{"formula": "rock-salt LiCl(001) slab", "sg": "Fm-3m", "case": "5.1 Å film", "xc": "revTPSS", "electron affinity χ [eV]": 1.0}
{"formula": "ZnTe(10-10) slab", "sg": "P63mc", "case": "7.4 Å film", "xc": "HSE06@PBE", "electron affinity χ [eV]": 3.3, "expt.": "ZnTe (zincblende, F-43m): electron affinity = 3.53 eV (300 K)"}
{"formula": "LaAlH6(11-20) slab", "sg": "R-3m", "case": "12.9 Å film", "xc": "GGA-PBE", "electron affinity χ [eV]": 3.1}
{"formula": "ScY2AlO6", "sg": "P-6m2", "case": "(11-20) surface, 3.5 Å film", "xc": "GGA-PBE", "electron affinity χ [eV]": 2.4}
{"formula": "anatase TiO2(110) slab", "sg": "I41/amd", "case": "6.7 Å film", "xc": "HSE06 hybrid DFT", "electron affinity χ [eV]": 3.7, "expt.": "TiO2 (anatase, I41/amd): electron affinity = 3.9 eV"}
{"formula": "ordered SnS1.5Se0.5", "sg": "Pm", "case": "two-dimensional structure, 2 layers", "xc": "HSE06@PBE", "remark": "doubtful", "electron affinity χ [eV]": 5.3}
{"formula": "zinc-blende AlP(110) slab", "sg": "F-43m", "case": "7.7 Å film", "xc": "HSE06 hybrid DFT", "electron affinity χ [eV]": 4.2}
{"formula": "ordered Ga0.5Al0.5P(11-20) slab", "sg": "R3m", "case": "11.6 Å film", "xc": "HSEsol", "electron affinity χ [eV]": 4.3}
{"formula": "SnO2(0001) slab", "sg": "P3221", "case": "10.4 Å film", "xc": "GGA-PBEsol", "electron affinity χ [eV]": 5.6, "expt.": "SnO2 (P42/mnm): electron affinity = 4.8 eV"}
{"formula": "t-ZrO2(100) slab", "case": "3.6 Å film", "xc": "WC", "electron affinity χ [eV]": 2.7, "expt.": "ZrO2 (phase not stated): electron affinity = 2.07 eV"}
{"formula": "Sn3S5Se", "sg": "R3", "case": "two-dimensional structure, 3 layers", "xc": "PBE+D3(BJ)", "remark": "doubtful", "electron affinity χ [eV]": 5.4}
{"formula": "ordered GaAs0.8Sb0.2(11-20) slab", "sg": "R3m", "case": "4.1 Å film", "xc": "GGA-PBEsol", "electron affinity χ [eV]": 3.8}
{"formula": "rock-salt NaF(001) slab", "case": "11.6 Å film", "xc": "SCAN", "electron affinity χ [eV]": 0.7}
{"formula": "BiSbTe3", "sg": "R3m", "case": "two-dimensional structure, 1 layer", "xc": "r²SCAN+D3(BJ)", "remark": "doubtful", "electron affinity χ [eV]": 4.3}
{"formula": "β-HgS(110) slab", "sg": "F-43m", "case": "16.7 Å film", "xc": "HSE06 hybrid DFT", "electron affinity χ [eV]": 5.0}
{"formula": "ordered Cs0.5K0.5Br(11-20) slab", "sg": "P-3m1", "case": "7.1 Å film", "xc": "GGA-PBEsol", "electron affinity χ [eV]": 1.6}
{"formula": "MoSTe", "sg": "Cm", "case": "two-dimensional structure, 3 layers", "xc": "DFT-LDA", "remark": "doubtful", "electron affinity χ [eV]": 5.1}
{"formula": "PdSeS(100) slab", "sg": "Pca21", "case": "8.8 Å film", "xc": "WC", "electron affinity χ [eV]": 4.6}
{"formula": "Cs2GeF6(110) slab", "sg": "Fm-3m", "case": "9.7 Å film", "xc": "PBE0@PBE", "electron affinity χ [eV]": 1.4}
{"formula": "Cd2SSe", "sg": "P3m1", "case": "(11-20) surface, 4.2 Å film", "xc": "HSE06@PBE", "electron affinity χ [eV]": 3.5}
{"formula": "AlScGaN3(110) slab", "sg": "I4mm", "case": "8.6 Å film", "xc": "TPSS", "electron affinity χ [eV]": 2.4}
{"formula": "Ge(100) slab", "sg": "I4/mmm", "case": "10.3 Å film, hydrogen-capped", "xc": "AM05", "electron affinity χ [eV]": 3.4}
{"formula": "Si", "sg": "C2/m", "case": "(001) surface, 11.0 Å film, hydrogen-capped", "xc": "HSE06@PBE", "electron affinity χ [eV]": 3.6}
{"formula": "BN", "sg": "Fmm2", "case": "two-dimensional structure, 2 layers", "xc": "rev-vdW-DF2", "electron affinity χ [eV]": 1.8, "expt.": "BN (cubic, F-43m): electron affinity = -0.3 eV"}
{"formula": "GaSb", "case": "(110)-cut slab, about 9 Å thick, with P for the outermost Sb", "xc": "GGA-PBE", "electron affinity χ [eV]": 4.3}
{"formula": "ordered Sn0.5Ge0.5O2(010) slab", "sg": "Cmmm", "case": "9.8 Å film", "xc": "GGA-PBEsol", "electron affinity χ [eV]": 6.3}
{"formula": "PbTe(110) slab", "sg": "Fm-3m", "case": "18.1 Å film", "xc": "RPBE", "electron affinity χ [eV]": 3.6, "expt.": "PbTe (Fm-3m): electron affinity = 4.6 eV (photoemission)"}
{"formula": "AuTlI4", "sg": "P21/c", "case": "two-dimensional structure, 2 layers", "xc": "rev-vdW-DF2", "electron affinity χ [eV]": 5.7}
{"formula": "SnPt2SSe5", "sg": "Cm", "case": "two-dimensional structure, 2 layers", "xc": "PBE+D3(BJ)", "remark": "doubtful", "electron affinity χ [eV]": 4.8}
{"formula": "ordered SnS0.5Se0.5", "sg": "Pmc21", "case": "two-dimensional structure, 2 layers", "xc": "rev-vdW-DF2", "remark": "doubtful", "electron affinity χ [eV]": 3.7}
{"formula": "SiSn", "sg": "Cm", "case": "(010) surface, 8.4 Å film, hydrogen-capped", "xc": "GGA-PBEsol", "electron affinity χ [eV]": 3.6}
{"formula": "Mg3P2(111) slab", "sg": "Pn-3m", "case": "6.9 Å film", "xc": "revPBE+D3", "electron affinity χ [eV]": 2.3}